First-principles data

Formula & Symmetry & System & expt. & Method & Remark & Result \\
\hline
yttrium tungsten nitride (Y2WN4) & Fddd & at the lattice parameters of La2WN4 & - & PBEsol & without LO-TO splitting & ω_max(Γ) 860 cm^-1 \\
Fr2AgScBr2Cl4 & I4/mmm & - & - & PBEsol & - & average volume per atom 29.5 Å³/atom \\
magnesium lead tin telluride (MgPb2SnTe4) & C2/m & - & - & PET-OMat-S (machine-learned potential) & without LO-TO splitting & ω_max(Γ) 169 cm^-1 \\
ZrIrAgAl intermetallic & F-43m & - & - & SevenNet-l3i5 (machine-learned potential) & - & ΔHf -0.52 eV/atom \\
Ba2V3O9 & P21 & +2.25% uniaxial strain along [001] & unstrained Ba2V3O9 (P21): volume 14.70 Å³/atom (diffraction) & PBEsol & - & average volume per atom 14.8 Å³/atom \\
tin zinc sulfide (SnZnS2) & R3m & +0.75% (0001) biaxial strain & - & r2SCAN+rVV10 & doubtful: two programs disagree under rev-vdW-DF2 & lattice constant c 23.13 angstrom \\
LiZrCu4 intermetallic & F-43m & - & - & WC & - & ΔHf -0.11 eV/atom \\
Nb2Pb intermetallic & I4/mmm & - & - & HSE06 & - & second-order elastic constant C13 106.6 GPa; second-order elastic constant C33 254.5 GPa; second-order elastic constant C44 89.71 GPa; Voigt-Reuss-Hill Poisson ratio ν_VRH 0.275; polycrystalline longitudinal sound velocity 4.918 km/s; polycrystalline transverse sound velocity 2.739 km/s \\
AuPd intermetallic & I4_1/amd & at the lattice parameters of AuCu & - & HSE06 & - & lowest optical phonon frequency at Γ (imaginary shown as negative) 122.4 cm^-1 \\
zinc-blende beryllium selenide & - & - & smallest direct gap 5.5 eV (zincblende, direct gap at zone centre) & HSE06 & - & theoretical direct band gap 5.370 eV \\
gold indium gallium oxide (Au3In2GaO6) & C2/m & - & - & SevenNet-l3i5 (machine-learned potential) & - & Hill-averaged shear modulus GH 37.01 GPa; aggregate Young's modulus Y (VRH) 101.3 GPa; Voigt-Reuss-Hill Poisson ratio ν_VRH 0.369; polycrystalline longitudinal sound velocity 4.335 km/s; polycrystalline transverse sound velocity 1.976 km/s; Debye temperature derived from elastic moduli 272.6 K \\
In2AlP2As & P3m1 & - & - & PBEsol & - & ΔHf -0.29 eV/atom \\
Hg2AuCu intermetallic & P4/mmm & - & - & r2SCAN+SOC & - & average volume per atom 17.8 Å³/atom \\
Ti3Zn6Si2Ge & C2/m & - & - & HSE12+SOC & - & average volume per atom 14.4 Å³/atom \\
GaScSeTe2 & R-3m & - & - & optPBE-vdW & - & DOS near EF (about ±0.2 eV) 0.456 states/eV per atom \\
GeSi3 & Cmcm & -0.75% (001) biaxial strain & - & HSE06 & - & theoretical energy gap 1.04 eV \\
CdNiC2O6 & R-3 & +2% biaxial strain in the (0001) plane & - & sX-LDA & - & maximum spin magnetic moment on a single atom 1.846 μB \\
scandium gallium aluminum oxide (ScGa2AlO6) & R-3 & - & - & MACE-MPA-0 (machine-learned potential) & - & bulk modulus K 162 GPa \\
barium strontium bismuth fluoride (BaSrBiF) & P4/nmm & - & - & PBEsol & - & lowest optical phonon frequency at Γ (imaginary shown as negative) 32.60 cm^-1 \\
ZrCuSn intermetallic & P6_3mc & - & - & PBEsol & - & average volume per atom 18.3 Å³/atom \\
TlGaSSe & C2/m & - & - & r2SCAN+rVV10 & - & mean distance between the thallium site and the 4 closest atoms 2.729 angstrom \\
HfMg5 & P2/m & - & - & SCAN+rVV10 & - & average volume per atom 21.6 Å³/atom \\
Cs5AuO2S & P4/mmm & - & - & r2SCAN & without LO-TO splitting & ω_max(Γ) 583 cm^-1 \\
CdAg intermetallic & I4_1/amd & at the lattice parameters of AuAg & unstrained CdAg (Pm-3m): resistivity 6.6 μΩ cm (298 K) & r2SCAN & - & ρ(300 K) 3.2 uOhm cm \\
GaAl5P5As & Cm & - & - & OFR2 & - & theoretical direct band gap 1.923 eV \\
BaScGeF & P4/nmm & +2% biaxial strain in the (110) plane, other dimensions held & - & DD-r2SCANH & - & theoretical energy gap 1.57 eV \\
Sn3C6Si & R3m & - & - & PET-OMat-S (machine-learned potential) & without LO-TO splitting & ω_max(Γ) 1072 cm^-1 \\
BaMoO4 & I41/amd & - & - & PBEsol & - & average electron effective mass 1.08 mₑ \\
beryllium zinc oxide (BeZnO2) & I-42d & - & - & r2SCAN-L & - & average volume per atom 9.1 Å³/atom \\
calcium palladium ruthenium germanide (CaPdRuGe2) & I-4m2 & - & - & r2SCAN & - & lowest optical phonon frequency at Γ (imaginary shown as negative) 140.3 cm^-1 \\
chalcostibite copper antimony disulfide & Pnma & under uniaxial strain of -0.5% in the [001] direction & unstrained CuSbS2 (Pnma): smallest direct gap 1.45 eV (powder, diffuse reflectance) & TASK & - & theoretical direct band gap 1.326 eV \\
AuAg2Zn & P4/mmm & - & - & HISS & - & average volume per atom 16.8 Å³/atom \\